Simulation summary

When the Pt$_2$SiSn(100) surface (Pmn2$_1$) (5.4 Å thin film) is calculated with DFT-PBEsol, the work function φ is 4.62 eV.

When the (10-10) surface of wurtzite AlN (P63mc) (10.7 Å film) is calculated with PBE+D3, the electron affinity is 2.75 eV. Experiment gives AlN (P63mc) an electron affinity of 1.9 eV.

When V$_{\mathrm{Pb}}$[0] (site 2 of 2) in O$_6$Pb$_2$TiZr (P4mm) (30-atom supercell, referenced to the pure elements) is calculated with DFT-PBE (remark: doubtful: it includes the strain energy of another functional's geometry), the formation enthalpy is 4.55 eV.

When Pb4TeSSe2 (I4/mmm) is calculated with MACE-MPA-0 (machine-learned potential), the E$_f$ is -0.51 eV per atom.

We ran DFT-PBEsol on ZrTi3Ge4Si4 (C222) and found that its E$_f$ is -0.58 eV per atom.

When the (0001) surface of ThCd3 (P63/mmc) (9.8 Å film) is calculated with DFT-r2SCAN (remark: doubtful), the density of states within about 0.2 eV of the Fermi energy is 0.622 states/eV per atom.

We ran DFT-PBEsol on AuSi$_3$Sr (I4mm) and found that its E$_f$ is -0.45 eV per atom.

We ran r²SCAN+D3(BJ) on an isolated sheet of h-GaTe (2 monolayers) (remark: doubtful) and found that its average interlayer spacing is 8.498 Å.

We ran PW91 on the AlB$_2$N$_3$(100) surface (I$\bar{4}$m2) (8.1 Å thin film) and found that its calculated smallest valence-to-conduction band gap at the same k-point is 1.433 eV.

We ran DFT-r2SCAN on V$_{\mathrm{K}}$[0] in Cl$_4$K$_2$Pt (P4/mmm) (simulation box of 28 atoms) and found that its average outward displacement of the defect's nearest neighbors is 0.060 Å and its maximum host-atom displacement is 0.152 Å.

We ran DFT-PBEsol on the AuGaTe$_2$(11$\bar{2}$0) surface (R3m) (6.8 Å thin film) and found that its electron affinity is 4.63 eV.

We ran RPBE on V$_{\mathrm{Al}}$[0] (6-fold site) in delta-Al$_3$Ni$_2$ (Ni-rich case, periodic cell with 30 atoms) (remark: doubtful: it includes the strain energy of another functional's geometry) and found that its formation enthalpy is 1.76 eV.

When half-Heusler PdSbSc (F$\bar{4}$3m) is calculated with DFT-r2SCAN, the conduction-band effective mass is 0.81 m_e.

We ran DFT-PBEsol on rutile-type PdF2 (P42/mnm) and found that its atomic volume is 13.5 Å³ per atom. Measurements on it find a volume of 13.87 Å³/atom (diffraction).

When the (10-10) surface of wurtzite CdTe (P63mc) (8.1 Å film) is calculated with DFT-PBEsol, the ionization potential (IP) is 5.40 eV. As measured, CdTe (F-43m) has an ionisation energy of 5.78 eV.

We ran DFT (LDA) on an isolated sheet of HfSe$_2$Te$_2$Ti (P2/m) (2 monolayers) and found that its work function φ is 5.23 eV.